| crystal | symmetry | case | method | remark | result | experimental value |
|---|---|---|---|---|---|---|
| α′-CoFe | - | under uniaxial strain of -1% in the [110] direction | CHGNet 0.3.0 (machine-learned potential) | - | mean atomic volume 11 Å^3/atom | unstrained CoFe (Pm-3m): volume 11.66 Å³/atom (diffraction) |
| TiTaRuCo | F-43m | at 2 GPa | MACE-MPA-0 (machine-learned potential) | - | mean atomic volume 15 Å^3/atom | - |
| GeBiSbSe4 | - | sheet, +2.4% biaxial strain in its plane | LDA | doubtful | work function φ 5.9 eV | - |
| TaMoS₂Se₂ | P6̄m2 | ε_biax = +3% in the (0001) plane, all other strains zero | PBE+D3(BJ) | - | mean nearest-neighbour distance 2.524 Å; minimum first-shell distance around Mo 2.461 Å; maximum distance from Mo to its first-shell neighbors 2.461 Å | - |
| copper(I) fluoride | P6₃/mmc | - | PBE | - | mean Fermi speed 1.435 10⁵ m/s | - |
| Ni2GaAl | P4/mmm | +2% biaxial strain in the (110) plane | RPBE | - | mean atomic volume 13 Å^3/atom | - |
| Ta₃W₃C₂N | P3 | - | MS2 | - | density of states within about 0.2 eV of the Fermi energy 0.389 states/eV per atom | - |
| BaAlBO3F2 | P-62c | +1.5% uniaxial strain along [0001], other dimensions held | PBEsol | - | calculated minimum direct energy gap 6.330 eV | unstrained BaAlBO3F2 (P-62c): optical gap 7.52 eV (UV absorption edge) |
| GeSiO4 | P21 | - | HSEsol | - | calculated minimum direct energy gap 6.446 eV | - |
| Ba₄Ti₂PtO₁₀ | Cmce | - | r2SCAN | - | mean atomic volume 15 Å^3/atom | volume 14.81 Å³/atom (diffraction) |
| Co₃Ge₂ | P6̄m2 | under uniaxial strain of +1.5% in the [0001] direction | PBE | - | calculated Eg 0.0 eV | - |
| CdSn₃O₄ | P4mm | - | rVV10 | without LO-TO splitting | maximum zone-center phonon frequency (no LO-TO splitting) 497 cm⁻¹ | - |
| Ni₆AlGe | P4/mmm | under +2.4% shear between [001] and [110] | PBE | - | net magnetic moment μ 0.1 μ_B/atom | - |
| Mg₂CrSeO₈ | Amm2 | - | HSE03 | - | calculated Eg 3.6 eV | - |
| CdZnS2 | P3m1 | - | AM05 | - | formation energy from the elements -0.6 eV atom⁻¹ | - |
| Y₃AlO₆ | R3 | - | SevenNet-0 (machine-learned potential) | - | K0 141 GPa | - |
| Cd₅SSe₄ | R3m | - | PET-OMat-S (machine-learned potential) | without LO-TO splitting | maximum zone-center phonon frequency (no LO-TO splitting) 258 cm⁻¹ | - |
| PtOTe | P3m1 | - | rev-vdW-DF2 | - | calculated Eg 0.0 eV | - |
| In₃P₂As | Imm2 | under uniaxial strain of +3% in the [100] direction | HSE06 | - | calculated minimum direct energy gap 0.664 eV | - |
| CaGaGeH | P3m1 | ε_biax = +2% in the (0001) plane, all other strains zero | revPBE | - | hole effective mass (harmonic mean over directions) 0.121 m_e | - |
| Cd₂SeTe | P3m1 | - | PET-MAD-S 1.6 (machine-learned potential) | - | mean atomic volume 32 Å^3/atom | - |
| CsSb2Se4 | P-1 | +2% biaxial strain in the (001) plane | MACE-MPA-0+D3(BJ) (machine-learned potential) | - | mean atomic volume 31 Å^3/atom | - |
| TaNbW₂ | P2/m | - | MACE-MPA-0 (machine-learned potential) | without LO-TO splitting | maximum zone-center phonon frequency (no LO-TO splitting) 224 cm⁻¹ | - |
| indium vanadate | I4₁/a | +1.5% axial strain along [110] at fixed cross-section | PBEsol | - | strain energy 1.571 meV/atom; σ (uniaxial, tension positive) 3.573 GPa | - |